Calculated properties

We ran r2SCAN meta-GGA on monoclinic Mg2Pd4Zn3 (C2/m, monoclinic) and found that its per-atom electron population of the occupied Pd(4d) states is 9.6, its normalized first moment of the occupied Pd 4d projected density of states about E_F is -3.22 eV, its per-atom electron population of the occupied Zn(3d) states is 10 and its normalized first moment of the occupied Zn 3d projected density of states about E_F is -7.43 eV.
We ran r2SCAN+rVV10 shifted to the HSE06 gap on orthorhombic Sr2OBr2 (Ibam, orthorhombic) and found that its n(0) is 1.80, its ion-clamped dielectric constant is 3.24, its RI at 589 nm is 1.83, its double refraction at long wavelengths is 0.022, its double refraction for 589 nm light is 0.023 and its V-number is 37.
Measurements on Be (hcp, P63/mmc) find a bulk modulus of 112 GPa (single crystal, ultrasonic). When bcc beryllium is calculated with r2SCAN meta-GGA, the B_0 is 134 GPa.
When Sc4GaTe2Se (P2/m) is calculated with r2SCAN meta-GGA, the Sc 3d contribution to N(E_F) in states per eV per Sc atom is 0.62, the Ga 4s contribution to N(E_F) in states per eV per Ga atom is 0.002, the Ga 4p contribution to N(E_F) in states per eV per Ga atom is 0.20, the Te 5s contribution to N(E_F) in states per eV per Te atom is 0.002, the Te 5p contribution to N(E_F) in states per eV per Te atom is 0.073 and the Se 4p contribution to N(E_F) in states per eV per Se atom is 0.034.
We ran r2SCAN+rVV10 on triclinic BiC3N3H6S6 (P-1, triclinic) and found that its CBM effective mass is 1.50 m_0.
When orthorhombic La4FeO8 (Cmmm, orthorhombic) is calculated with r2SCAN+U, the m*_DOS (electrons) is 24 m_0, the effective DOS N_c (T = 300 K) is 3e+21 cm⁻³, the energy separation to the next conduction band of the same spin is 0.00 eV, the effective mass (holes) is 4.4 m_0, the hole DOS mass m_dh is 7.0 m_0 and the 300 K effective density of valence-band states N_V is 4.6e+20 cm⁻³.
We ran r2SCAN meta-GGA on Sc5Sn3As (P63/mcm) and found that its shortest Sc–As distance is 2.65 Å and its shortest Sc–Sn distance is 3.01 Å.
We ran r2SCAN meta-GGA on Y3Ni2In4 (P-6) and found that its Y 4d contribution to N(E_F) in states per eV per Y atom is 0.45, its Ni 3d contribution to N(E_F) in states per eV per Ni atom is 0.23, its In 5s contribution to N(E_F) in states per eV per In atom is 0.017 and its In 5p contribution to N(E_F) in states per eV per In atom is 0.22.
When tetragonal Rh3Zn5 (I4/mmm, tetragonal) is calculated with r2SCAN meta-GGA, the imaginary part of the dielectric constant due to interband transitions at 3 eV is 9.1 and the imaginary part of the dielectric constant due to interband transitions at 5 eV is 10.
When MnTaO4 (C2/m) is calculated with r2SCAN+U, the manganese electric field gradient (V_zz) is 3.96 ×10²¹ V/m², the (V_xx − V_yy)/V_zz at the Mn site is 0.60, the absolute value of eQV_zz/h at the manganese nucleus is 31.6 MHz, the highest zero-field quadrupole resonance frequency of the Mn nuclei is 8.94 MHz, the tantalum electric field gradient (V_zz) is 15.6 ×10²¹ V/m² and the (V_xx − V_yy)/V_zz at the Ta site is 0.76.
When tetragonal Sr5Pd2Ag (I4/mcm, tetragonal) is calculated with r2SCAN meta-GGA, the palladium electric field gradient (V_zz) is -6.65 ×10²¹ V/m², the (V_xx − V_yy)/V_zz at the Pd site is 0.23, the absolute value of eQV_zz/h at the palladium nucleus is 106 MHz, the highest zero-field quadrupole resonance frequency of the Pd nuclei is 31.5 MHz, the silver electric field gradient (V_zz) is -5.36 ×10²¹ V/m² and the (V_xx − V_yy)/V_zz at the Ag site is 0.00.
When orthorhombic Ta3O7F (Cmmm, orthorhombic) is calculated with r2SCAN meta-GGA, the calculated hydrostatic deformation potential of the lowest direct gap (dE/d ln V) is 0.45 eV and the inverse volume compressibility is 241 GPa.